Calculated properties

Formula, Symmetry, System, Functional, Remark, Result, measured
beta-FeB, Pnma, -, LDA, -, magnetization M 0.59 Bohr magnetons per atom, "saturation moment per atom 0.56 μB (FeB type, bulk magnetic measurements)"
(112̄0) HfN₂Zr surface, P6̄m2, 9.5-Å-thick slab, PBE, -, average nearest-neighbor distance ⟨d_NN⟩ 2.186 Å; slab thickness between the outermost nuclei 7.928 Å; shortest interatomic distance d_min 2.072 Å, -
Tl2ClBr, R-3m, "(11-20) surface, 4.5 Å film", HSE06, -, ionization energy 6.38 eV, -
Al₃In, I4/mmm, "Pb_In center, 1/9 substitution", PBEsol, -, a 4.266 Å; c-axis lattice parameter 8.273 Å; average of the 12 shortest interatomic distances from the doping site 3.046 Å; relative change in volume per atom 1.139 %, -
AlIn₂O₆Sc, R3, "neutral Vac_Al center, 40 atoms per supercell", PBEsol, -, M_tot per cell 3 μ_B; largest local magnetic moment (spin contribution) 0.321 μ_B, -
antiperovskite BrNa₃O, -, -, r²SCAN, -, calculated E_g 2.52 eV, -
LiO₄Ti₂, I4₁/amd, "Fe_Li center, 1/4 substitution", PBE, -, density of states within about 0.4 eV of the Fermi energy 0.514 states/eV per atom; spin polarization near the Fermi level -15.64 %; M_tot per cell 4.458 μ_B; largest local magnetic moment (spin contribution) 3.277 μ_B, -
(110) chalcopyrite CuInTe₂ surface, -, 4.5-Å-thick slab, r²SCAN, -, ionization energy 4.94 eV, -
rock-salt InN, -, "neutral Vac_In center, 32-atom simulation cell, In-rich chemical potentials", PBE, -, formation energy 3.55 eV, -
Cd₃Th, P6₃/mmc, -, r²SCAN, -, atomic volume 24.8 Å³/atom, -
PtSeTe, P3m1, "(11-20) surface, 5.9 Å film", PBEsol, -, work function Φ 5.08 eV, -
ScGaAl2O6, R3, -, PBEsol, -, a 4.987 Å; c-axis lattice parameter 13.35 Å, -
Co₄Ge₄HfZr, Cmmm, -, MACE-MPA-0 (machine-learned potential), -, G_H 67.54 GPa; VRH-averaged elastic modulus E 179.4 GPa; highest Gamma-point phonon wavenumber of the calculated cell 323.9 cm⁻¹; Poisson's ratio ν_H in the Hill approximation 0.328; aggregate compressional wave velocity V_P 5.401 km/s; S-wave velocity of the polycrystalline material 2.733 km/s, -
(110) InMgRuZr surface, P4mm, 6.9-Å-thick slab, PBEsol, -, surface energy γ 1.50 J m-2, -
GeSiW, I4mm, "Ta_W center, dopant: Ta, 11.1%", PBEsol, -, density of states within about 0.4 eV of the Fermi energy 0.227 states/eV per atom, -
C49 HfSi2, Cmcm, "(001) surface, 7.3 Å film", vdW-DF, doubtful, density of states within about 0.2 eV of the Fermi energy 0.353 states/eV per atom, -
HfRhSi, P6̄2m, -, r²SCAN, -, formation energy from the elements -1.10 eV/atom, -
(100) AlIn₂N₃ surface, Cmc2₁, 15.4-Å-thick slab, PBE+D4, -, ionization energy 5.20 eV, -
Ga₄PSb₃, P4̄3m, -, r²SCAN, -, density of states within about 0.4 eV of the Fermi energy 0.030 states/eV per atom, -
CuSe2O5, P-1, "Bi substituting for Cu, 1 in 4", PBEsol+U, "doubtful: the moment doesn't fit the electron count, so bands are partly filled on this k-mesh", M_tot per cell 0.619 μ_B; largest local magnetic moment (spin contribution) 0.448 μ_B, -
AlCo₂Ti, P4/mmm, -, PBE, -, density of states within about 0.2 eV of the Fermi energy 0.520 states/eV per atom; Fermi velocity averaged over the Fermi surface 3.106 10⁵ m/s; spin polarization near the Fermi level 50.03 %; largest local magnetic moment (spin contribution) 0.636 μ_B, AlCo2Ti (Fm-3m): ordered moment 0.35 μB (for Co)
SnGeSb4Se8, -, sheet, PBE+D3(BJ), doubtful, ionization energy 5.42 eV, -
(110) Ni₂Si surface, Fm3̄m, 9.4-Å-thick slab, PBEsol, -, density of states within about 0.2 eV of the Fermi energy 0.528 states/eV per atom, -
Ru2CuAl, Pmn21, "(100) surface, 8.6 Å film", PW91, -, work function Φ 4.86 eV, -